PBE predicts that RuCoNiAl3 (P3m1) has a mean density of states in a window of roughly ±0.2 eV centred on E_F of 0.455 states/eV per atom.
revPBE+D3(BJ) predicts that Se (P3121) has a volume of 23.1 A^3/atom. Measurements on it find a volume of 27.26 Å³/atom (diffraction).
PBEsol gives Y3Sc2N5 (R-3m) (remark: without LO-TO splitting) an ω_max(Γ) of 588 1/cm.
PBE predicts that YP (Fm-3m) has a volume of 22.7 A^3/atom. In experiments on it, the volume is 22.69 Å³/atom (diffraction).
PBEsol gives Cu4BN2Cl (P4/mmm) a lattice parameter along the a axis of 3.922 Å, a c of 6.140 Å, a mass per unit volume of 5.776 g/cm³ and a mean nearest-neighbor separation of 1.863 Å.
SevenNet-0 (machine-learned potential) predicts that 3R-AgScO2 (remark: without LO-TO splitting) has an ω_max(Γ) of 626 1/cm.
PBEsol gives Co2Ni2GeSi3 (Pm) an enthalpy of formation of -0.54 eV atom⁻¹.
PBEsol predicts that La2PdZn (P4/mmm) has a volume of 24.4 A^3/atom.
PBEsol gives SrTiO3 (Amm2) a total energy with respect to the R3m structure of 0.02 meV per atom.
r²SCAN gives PtCu5Al2 (R-3m) (at 4 GPa) a lattice parameter along the a axis of 4.110 Å, a c of 20.17 Å, a mass per unit volume of 9.566 g/cm³, a mean nearest-neighbor separation of 2.454 Å, a shortest Al–X distance (X in the first shell) of 2.457 Å and a longest Al–neighbour distance in the first coordination sphere of 2.954 Å.
SevenNet-0 (machine-learned potential) predicts that CaPbHf2O6 (P4/mmm) has a bulk elastic modulus of 167 GPa.
GFN1-xTB (tight binding) predicts that GeSi7C8 (P3m1) (+2% axial strain along [0001] at fixed cross-section) has a theoretical minimum direct band gap of 3.171 eV.
PBE predicts that HfC (Fm-3m) (cell parameters taken from NbC) has a Poisson's ratio (Hill) of 0.226, an isotropic aggregate V_P of 6.824 km s⁻¹, a transverse wave speed c_T in a polycrystalline solid of 4.061 km s⁻¹ and a Debye temperature Θ_D from the average sound velocity of 595.1 K. Experiment gives unstrained HfC (NaCl type, Fm-3m) a Poisson's ratio of 0.166 (298 K, sample density 11.94 g/cm3, not fully dense) and a Debye temperature of 549 K (calorimetric).
MACE-MPA-0 (machine-learned potential) predicts that CrTeMoO9 (Amm2) (remark: without LO-TO splitting) has an ω_max(Γ) of 822 1/cm.
EAM (force field) predicts that B2 TiFe has a G_VRH of 55.60 GPa, an E_Hill of 147.4 GPa, an elastic stiffness coefficient c11 of 175.2 GPa, an elastic stiffness coefficient c12 of 124.0 GPa and an elastic stiffness coefficient c44 of 92.83 GPa. As measured, it has a C11 of 310 GPa (B2 (CsCl type), ultrasonic resonance and velocity), a C12 of 86 GPa (B2 (CsCl type), ultrasonic resonance and velocity) and a C44 of 74.9 GPa (B2 (CsCl type), ultrasonic resonance and velocity).
LDA predicts that ScZnTlC2 (P-4m2) (pressure: 20 GPa) has a volume of 13.5 A^3/atom.
PBE gives WC-type NbN (P-6m2) a mean density of states in a window of roughly ±0.2 eV centred on E_F of 0.114 states/eV per atom and an energy per atom referenced to form 1 in space group P63/mmc of -189.8 meV per atom.
PBEsol gives Nb2CSi (R-3m) an enthalpy of formation of -0.50 eV atom⁻¹.
PBEsol predicts that CeGa2 (P6/mmm) (remark: doubtful) has a c of 4.081 Å. In the lab, it shows a = 4.312, c = 4.316 Å (AlB2 type (C32)).
LDA+U predicts that CSi2O6 (C2) has a conduction-band effective mass of 0.57 m0.
PBE predicts that Zr3N4 (Fd-3m) has a conduction-band effective mass of 0.26 m0.
PBE+D3(BJ) predicts that LiAlSe2 (R-3m) has an enthalpy of formation of -1.06 eV atom⁻¹.
HSE03 predicts that rock-salt PbTe has a theoretical electronic band gap of 0.94 eV. When it is measured, the band gap is 0.31 eV (direct).
PBE predicts that Al4B3P7 (Cm) ((001)-plane biaxial strain: -0.5%) has a total energy per atom referenced to zero strain of 0.609 meV per atom and a mean in-plane stress σ_∥ (positive = tensile) of -1.138 GPa.